Calculated properties

formula	space group	case	functional	calculated electronic band gap [eV]	expt.
orthorhombic MgSiN2	-	-	GW (G0W0@r2SCAN)	6.3	band gap = 5.6 eV (X-ray emission and absorption)
Cs2KLi2I5 (cesium potassium lithium iodide)	C2/m	-	DFT-HSE06	4.8	-
LiTiSCl3	P2/m	-	DFT-HSE06	2.2	-
TaTiO3F3	R3	-	DFT-HSE06	4.5	-
intermetallic Mn2PdBi2	F-43m	-	r2SCAN+rVV10	0.0	-
GaSi3N5	P2_1	-	DFT-r2SCAN	3.7	-
HfLi2TeO6	R3	-	DFT-HSE06	5.2	band gap = 3.98 eV (powder)
HfZrCo4Si2 (hafnium zirconium cobalt silicide)	P3m1	-	DFT-r2SCAN	0.0	-
Pb2RuO4 (lead ruthenium oxide)	P4_2/mbc	-	DFT-HSE06	1.8	-
Li3BaCuTe3 (lithium barium copper telluride)	Pmm2	-	DFT-HSE06	1.6	-
Cr3Hf3Si3H2	Pmmn	-	DFT-r2SCAN	0.0	-
W2O5Br2	C2/m	-	r2SCANh	2.4	-
K2GaAlS4	I-4	-	DFT-HSE06	4.3	-
Zr2Mn2YLi3N6	P3m1	-	DFT-HSE06	1.2	-
LaYFe2Si4	Amm2	-	DFT-r2SCAN	0.0	-
CaIr2O5 (calcium iridium oxide)	Pm	-	DFT-r2SCAN	0.0	-
NaFe5O8 (sodium iron oxide)	P-3c1	-	r2SCAN+U	2.3	-
Mg5NiPdO8 (magnesium nickel palladium oxide)	Immm	-	DFT-HSE06	1.0	-
CrMoO4 (chromium molybdenum oxide)	I4_1md	-	DFT-HSE06	1.9	-
Sr2Ga3Si4 (strontium gallium silicide)	Cmc2_1	-	DFT-r2SCAN	0.0	-
Cs2SrCdI6 (cesium strontium cadmium iodide)	I4/m	-	DFT-HSE06	3.4	-
NiN2O2F4	C2/m	-	DFT-HSE06	2.4	-
CaTa3O6	Immm	-	r2SCANh	0.0	-
LiFeSe2	Pna21	-	DFT-HSE06	2.2	-
CsHgBr3 (cesium mercury bromide)	R-3c	-	r2SCAN+rVV10	0.0	CsHgBr3 (trigonal noncentrosymmetric, P32): band gap = 3.0 eV (powder, UV-vis diffuse reflectance)
Rb3AsTeS3	Pnma	-	DFT-r2SCAN	1.9	-
BiAuHfTe4 (bismuth gold hafnium telluride)	Cm	no spin	r2SCAN+rVV10	0.5	-
ZnMgGe2As4	I-4	-	DFT-HSE06	1.2	-
Pd5Si2F2	I4/mmm	-	DFT-r2SCAN	0.0	-
Fe2Nb4O13	Cmmm	-	DFT-HSE06	1.8	-
Cs2Au2Sn	Fdd2	-	HSEsol	0.8	-
SiOF2	Pnma	-	r2SCAN+rVV10	7.4	-